When H2TaNbO6 in R-3, #148 is calculated with PBEsol, the volume is 8.9 Å³ per atom. We ran LDA on Bi3SbSe6 in R3m, #160 and found that its volume is 26.8 Å³ per atom. We ran PBE on Si2Ge2C in Cm, #8 and found that its volume is 17.1 Å³ per atom. When MgCuO2 in Amm2 is calculated with MACE-MPA-0 (machine-learned potential), the volume is 9.6 Å³ per atom. We ran PET-OMat-S (machine-learned potential) on hcp palladium in P6_3/mmc, #194 and found that its volume is 15.4 Å³ per atom. Measurements on Pd (Fm-3m) find a volume of 14.71 Å³/atom (diffraction). When B2 ScMg in Pm-3m, #221 is calculated with SCAN, the volume is 23.2 Å³ per atom. When Be2ZnCdO4 in Pm is calculated with PBEsol, the volume is 9.8 Å³ per atom. We ran PBEsol on cubic aluminum arsenide (+2.25% biaxial strain in the (001) plane) and found that its volume is 23.4 Å³ per atom. In the lab, unstrained AlAs (F-43m) shows a volume of 22.67 Å³/atom (diffraction). When Mg2CdZnO4 in P4/mmm, #123 (-0.5% biaxial strain in the (100) plane) is calculated with WC, the volume is 10.6 Å³ per atom. When Ca2TiSiO6 in P4/mmm, #123 (-1.5% uniaxial strain along [001]) is calculated with MACE-MPA-0 (machine-learned potential), the volume is 10.4 Å³ per atom. Measurements on unstrained Ca2TiSiO6 (Fm-3m) find a volume of 10.17 Å³/atom (diffraction). When CsAgO in I4/mmm, #139 (+1% biaxial strain in the (001) plane) is calculated with PET-MAD-S 1.6 (machine-learned potential), the volume is 27.5 Å³ per atom. In experiments on unstrained CsAgO (I4/mmm), the volume is 26.96 Å³/atom (diffraction). When GaHfN2F in P-6m2 is calculated with r2SCAN+rVV10, the volume is 12.0 Å³ per atom. We ran PBE+D3(BJ) on In4Ga4SSe7 in P3m1 and found that its volume is 26.5 Å³ per atom. When ordered W0.5Mo0.5N in Pmm2, #25 (-1% biaxial strain in the (100) plane) is calculated with r2SCAN, the volume is 10.0 Å³ per atom. When Sb2O3 in Pccn is calculated with PET-OMAD-S+D3(BJ) (machine-learned potential), the volume is 15.3 Å³ per atom. Measurements on it find a volume of 16.56 Å³/atom (diffraction). When L10 AuCu in P4/mmm, #123 (+1% biaxial strain in the (001) plane) is calculated with EAM (force field), the volume is 14.2 Å³ per atom. As measured, unstrained AuCu (P4/mmm) has a volume of 14.39 Å³/atom (diffraction). We ran PBE on gold in Im-3m, #229 and found that its volume is 17.9 Å³ per atom. In experiments on Au (Fm-3m), the volume is 16.96 Å³/atom (diffraction). We ran MACE-MPA-0 (machine-learned potential) on beta-Ga2O3 in C2/m (+0.75% biaxial strain in the (010) plane) and found that its volume is 11.0 Å³ per atom. Experimentally, unstrained Ga2O3 (C2/m) has a volume of 10.44 Å³/atom (273 K, diffraction). When GaAlNP in R3m, #160 (at 10 GPa) is calculated with PBEsol, the volume is 14.0 Å³ per atom. When lanthanum lutetium oxide in P3m1, #156 is calculated with SevenNet-l3i5 (machine-learned potential), the volume is 14.7 Å³ per atom. When Pb6S3SeTe2 in C2/m, #12 is calculated with PET-OMAD-S (machine-learned potential), the volume is 28.6 Å³ per atom. When Zr12MnCoTe4 in P-62m, #189 (+2% biaxial strain in the (0001) plane) is calculated with SevenNet-0 (machine-learned potential), the volume is 21.9 Å³ per atom. When γ-CuBr in F-43m is calculated with PBEsol, the volume is 22.0 Å³ per atom. Measurements on it find a volume of 23.09 Å³/atom (diffraction). We ran rev-vdW-DF2 on alpha-BeCl2 in Ibam (+3% uniaxial strain along [001]) and found that its volume is 22.1 Å³ per atom. Measurements on unstrained BeCl2 (Ibam) find a volume of 22.58 Å³/atom (diffraction).